cubic Ta₃Nb in Fm3̄m / DFT-r2SCAN / lowest optical phonon at the zone centre (negative if imaginary) 121.6 cm⁻¹
rhombohedral TiNbCN in R3m / LDA (VWN) / density of states within about 0.2 eV of the Fermi level 0.355 states/eV per atom
2H-GaSb, +1.2% uniaxial strain parallel to [112̄0] / DFT-PBEsol / volume 28.7 Å³ per atom
tetragonal Ga₄AlN₅ in I4̄m2 / DFT (LDA) / electron effective mass 0.21 electron masses
cubic ZrO₂ in Fm3̄m, P = 3 GPa / DFT-PBE / lattice constant a 5.081 Å / density 6.239 g/cm³ / mean distance to the nearest neighbour 2.200 Å / shortest distance from Zr to its first shell of neighbours 2.200 Å / longest distance from Zr to its first shell of neighbours 2.200 Å / change in volume -1.220 %; vs experimental value: ZrO2 (cubic, Fm-3m) at ambient pressure: density 5.89 g/cm³ (single crystal); ZrO2 (fluorite, Fm-3m) at ambient pressure: a = 5.09 Å (298 K)
trigonal TaSiC₂ in P3m1, P3m1 ordering, 25% unlike pairs / DFT-PBE (remark: doubtful: it includes the strain energy of another functional's geometry) / energy relative to the P63mc order -91.50 meV/atom
orthorhombic TaNbAsP in Pmm2, (001) in-plane biaxial strain of +0.75% / DFT-PBE (remark: doubtful) / density of states within about 0.2 eV of the Fermi level 0.101 states/eV per atom
orthorhombic CeNi₄Si in Cmmm / rSCAN (remark: doubtful: it includes the strain energy of another functional's geometry) / formation energy -0.55 eV per atom
orthorhombic WRe₃O₁₂ in Pmm2 / DFT (LDA) (remark: doubtful) / density of states within about 0.4 eV of the Fermi level 0.358 states/eV per atom
trigonal MgZnAsCl in P3m1, P = 4.5 GPa / PET-MAD-S 1.6 (machine-learned potential) / volume 21.7 Å³ per atom
orthorhombic Ag₃Cu₃Bi₂ in Pmm2, (001) in-plane biaxial strain of +1.5% / vdW-DF-cx / volume 18.3 Å³ per atom
Ti3Bi in P63/mmc / DFT-r2SCAN / density of states within about 0.2 eV of the Fermi level 1.468 states/eV per atom
monoclinic FeBi₂SnO₆ in Cm / DFT-PBEsol (remark: not the ground state) / magnetic moment 0.41 μB per atom
tetragonal RhCuAl₄ in I422, +3.6% strain along the [001] axis, no transverse cell relaxation / revPBE (remark: doubtful) / density of states within about 0.2 eV of the Fermi level 0.386 states/eV per atom
CuScCl4 in P2/m / PET-OMAD-S+D3(BJ) (machine-learned potential) / formation energy -1.58 eV per atom
monoclinic HfTa₂NbC₄ in Cm, (001) in-plane biaxial strain of -0.75% / DFT-r2SCAN / volume 11.3 Å³ per atom
δ-TaN in Fm-3m / DFT-PBEsol / bulk modulus 360 GPa; vs experimental value: TaN (P-6m2): bulk modulus 351 GPa (powder, in situ high-pressure X-ray diffraction)
rhombohedral BaAg₂In in R3̄m / PET-OMat-S (machine-learned potential) / shear modulus (Hill average) 12.12 GPa / Young's modulus (Hill average) 32.85 GPa / elastic constant C11 69.18 GPa / elastic constant C12 39.93 GPa / elastic constant C13 25.32 GPa / elastic constant C33 41.42 GPa
Na2MnCl4 in Pbam, +3% uniaxial strain along [001] / WC / largest spin moment on one atom 4.355 μB
YSc2InN4 in Pmm2, -1% biaxial strain in the (001) plane / DFT-HSE06 / computed band gap 1.76 eV
trigonal CaCd₂P₂ in P3̄m1, P = 6 GPa / DFT-PBE / volume 20.8 Å³ per atom; vs experimental value: CaCd2P2 (P-3m1) at ambient pressure: volume 22.28 Å³/atom (diffraction)
monoclinic TaMo₂Cu₂Al₆ in Cm, (001) in-plane biaxial strain of -1.6% / DFT-PBE / density of states within about 0.4 eV of the Fermi level 0.492 states/eV per atom / energy relative to the unstrained cell 5.192 meV/atom / mean in-plane stress, positive in tension -3.335 GPa
tetragonal Sc₂AsPO₈ in I4̄m2 / DFT-PBE (remark: doubtful) / electron effective mass 0.90 electron masses
hcp Pd, (101̄0) in-plane biaxial strain of -1% / DFT-PBEsol / lattice constant c 4.514 Å / density 12.19 g/cm³ / mean distance to the nearest neighbour 2.692 Å / shortest distance from Pd to its first shell of neighbours 2.692 Å / longest distance from Pd to its first shell of neighbours 2.759 Å / strain normal to the (10-10) plane 1.316 %; vs experimental value: unstrained Pd (Fm-3m): density 11.9 g/cm³